Simulation summary

Compound, Symmetry, System, experiment, Theory, Remark, Result
cubic perovskite CoO₃Sr, "Pm3̄m, no. 221", -2% isotropic strain within the (001) plane, "unstrained CoO3Sr (cubic perovskite, Pm-3m): ordered moment 2.1 μB (polycrystal, for Co, electrochemical synthesis)", GGA-PBEsol, -, "density of states within about 0.2 eV of the Fermi energy 0.650 states/eV per atom; spin polarisation near the Fermi level -74.93 %; highest spin magnetic moment among all atomic sites 1.818 Bohr magnetons; strain energy 5.685 meV atom⁻¹; average in-plane normal stress (+ tensile, − compressive) -4.639 GPa"
hexagonal CoNi, "P6₃/mmc, no. 194", constrained to the CoCu lattice, "unstrained CoNi (Fm-3m): ordered moment 1.8 μB (for Co, neutron diffraction)", WC, -, density of states within about 0.2 eV of the Fermi energy 1.115 states/eV per atom; mean Fermi velocity ⟨vF⟩ 3.155 10⁵ m/s; spin polarisation near the Fermi level -70.97 %; highest spin magnetic moment among all atomic sites 1.775 Bohr magnetons
orthorhombic GeHfS₄, "Cmmm, no. 65", 1 GPa, -, LAK, -, density of states within about 0.2 eV of the Fermi energy 0.095 states/eV per atom
cubic BaO₃Ta, "Pm3̄m, no. 221", -, -, AM05, -, density of states within about 0.2 eV of the Fermi energy 0.229 states/eV per atom
hexagonal Ag₂AuSb, "P6̄m2, no. 187", -, -, GGA-PBEsol, -, "density of states within about 0.2 eV of the Fermi energy 0.340 states/eV per atom; polarization-averaged intraband plasma energy 8.040 eV; Drude plasma frequency for light polarized in the basal plane 8.686 eV; ħω_p,c 6.561 eV; orientation-averaged ρλ product 9.619 10⁻¹⁶ Ω m²; basal-plane resistivity scaling figure of merit (ρ0λ) 8.259 10⁻¹⁶ Ω m²"
trigonal C₃HfSi₂, "P3m1, no. 156", -, -, LDA, -, density of states within about 0.2 eV of the Fermi energy 0.239 states/eV per atom
SrVSb2, I4/mmm, on the lattice of SrVBi2, -, GGA-PBE, -, density of states within about 0.2 eV of the Fermi energy 0.525 states/eV per atom; highest spin magnetic moment among all atomic sites 3.011 Bohr magnetons
monoclinic CoGePd₃Si₃, "Pm, no. 6", -, -, r²SCAN, -, density of states within about 0.2 eV of the Fermi energy 0.265 states/eV per atom
orthorhombic CGe₃Si₂, "Imm2, no. 44", under uniaxial strain of +1.5% in the [001] direction, -, LDA, -, "density of states within about 0.2 eV of the Fermi energy 0.070 states/eV per atom; strain energy 1.610 meV atom⁻¹; σ (uniaxial, tension positive) 1.991 GPa"
hexagonal InLaPd₂, "P6₃/mmc, no. 194", -, -, r²SCAN, "doubtful: the average over energy may be far from the value at the Fermi level itself, and can even change the other way", density of states within about 0.2 eV of the Fermi energy 0.513 states/eV per atom
tetragonal Ba₂FeNbO₆, "P4/mmm, no. 123", +1.5% isotropic strain within the (001) plane, -, revTPSS, not the ground state, density of states within about 0.2 eV of the Fermi energy 0.230 states/eV per atom; spin polarisation near the Fermi level -38.22 %; highest spin magnetic moment among all atomic sites 3.622 Bohr magnetons
Se₄SnTi, -, "atomically thin sheet, isotropic in-plane strain of -0.75%", -, PW91, -, density of states within about 0.2 eV of the Fermi energy 0.215 states/eV per atom
B31 NiSi, -, -0.5% isotropic strain within the (100) plane, -, GGA-PBEsol, -, density of states within about 0.2 eV of the Fermi energy 0.287 states/eV per atom
orthorhombic N₅V₄Zr, "Immm, no. 71", under uniaxial strain of +2.4% in the [100] direction, -, r²SCAN, -, "density of states within about 0.2 eV of the Fermi energy 0.692 states/eV per atom; σ (uniaxial, tension positive) 7.366 GPa"
tetragonal Co₂Ni₅Pt, "P4/mmm, no. 123", -, -, GGA-PBE, -, density of states within about 0.2 eV of the Fermi energy 1.443 states/eV per atom; spin polarisation near the Fermi level -76.71 %; highest spin magnetic moment among all atomic sites 1.706 Bohr magnetons
PbSnTe3, R3m, -, -, LDA, -, density of states within about 0.2 eV of the Fermi energy 0.543 states/eV per atom
γ-AlTi, -, -, "AlTi (γ, P4/mmm): shear modulus 70.1 GPa, Young's modulus 170 GPa (approximate value)", GGA-PBEsol, -, density of states within about 0.2 eV of the Fermi energy 0.928 states/eV per atom; mean Fermi velocity ⟨vF⟩ 3.607 10⁵ m/s; Voigt–Reuss–Hill shear modulus 72.21 GPa; E_VRH 180.6 GPa; elastic stiffness constant C11 207.9 GPa; elastic stiffness constant C12 63.32 GPa
orthorhombic Ag₃Ni₃Sn₂, "Amm2, no. 38", "(001) biaxial strain, ε∥ = -3%, ε⊥ = 0", -, AM05, -, density of states within about 0.2 eV of the Fermi energy 0.545 states/eV per atom
tetragonal Ba₂Te₄Zr, "I4/mmm, no. 139", -, -, GGA-PBE, doubtful, density of states within about 0.2 eV of the Fermi energy 0.119 states/eV per atom
trigonal CGeSn₂, "P3m1, no. 156", under uniaxial strain of +2% in the [0001] direction, -, GGA-PBE, -, "density of states within about 0.2 eV of the Fermi energy 0.274 states/eV per atom; mean Fermi velocity ⟨vF⟩ 3.999 10⁵ m/s; strain energy 3.823 meV atom⁻¹; σ (uniaxial, tension positive) 2.490 GPa"
hexagonal ReS₂Se₂Ti, "P6̄m2, no. 187", constrained to the NbReS₂Se₂ lattice, -, GGA-PBEsol, -, density of states within about 0.2 eV of the Fermi energy 0.569 states/eV per atom
hexagonal Li₂Pt, "P6/mmm, no. 191", constrained to the Li₂Zn lattice, -, WC, -, density of states within about 0.2 eV of the Fermi energy 0.335 states/eV per atom; mean Fermi velocity ⟨vF⟩ 6.363 10⁵ m/s; elastic stiffness constant C12 24.15 GPa
trigonal SnTe₄W, "P3m1, no. 156", -, -, r²SCAN, -, density of states within about 0.2 eV of the Fermi energy 0.442 states/eV per atom
C15 CaPt₂, "Fd3̄m, no. 227", -, -, AM05, -, density of states within about 0.2 eV of the Fermi energy 0.705 states/eV per atom
tetragonal CsMn₂P₂, "I4/mmm, no. 139", -2.25% isotropic strain within the (110) plane, "CsMn2P2 (I4/mmm): ordered moment 2.94 μB (for Mn, at 3.5 K, by neutron diffraction, on a powder)", r²SCAN, -, density of states within about 0.2 eV of the Fermi energy 0.549 states/eV per atom; spin polarisation near the Fermi level -26.95 %; highest spin magnetic moment among all atomic sites 2.232 Bohr magnetons
SbVN2Cl2, -, "sheet, +0.8% biaxial strain in its plane", -, GGA-PBE, -, density of states within about 0.2 eV of the Fermi energy 0.366 states/eV per atom
orthorhombic AuGaSe₂, "I222, no. 23", constrained to the TlGaSe₂ lattice, -, LDA, doubtful, density of states within about 0.2 eV of the Fermi energy 0.298 states/eV per atom
rhombohedral C₃Ge₂Pb₅, "R3m, no. 160", -, -, r²SCAN, -, density of states within about 0.2 eV of the Fermi energy 0.230 states/eV per atom
tetragonal Co₃Fe₄Ni, "I4/mmm, no. 139", +2.4% isotropic strain within the (100) plane, -, LDA (VWN), -, density of states within about 0.2 eV of the Fermi energy 1.161 states/eV per atom; spin polarisation near the Fermi level -72.28 %; highest spin magnetic moment among all atomic sites 2.765 Bohr magnetons
tetragonal AlPrSn, "I4₁md, no. 109", -3% isotropic strain within the (001) plane, -, GGA-PBE, -, "density of states within about 0.2 eV of the Fermi energy 2.133 states/eV per atom; spin polarisation near the Fermi level 80.83 %; highest spin magnetic moment among all atomic sites 2.107 Bohr magnetons; strain energy 14.61 meV atom⁻¹; average in-plane normal stress (+ tensile, − compressive) -2.992 GPa"
orthorhombic Ag₃Li₃Sn₂, "Pmm2, no. 25", -, -, r²SCAN, -, density of states within about 0.2 eV of the Fermi energy 0.254 states/eV per atom
La3CoBr3, Pm-3m, -, -, GGA-PBE, -, density of states within about 0.2 eV of the Fermi energy 1.115 states/eV per atom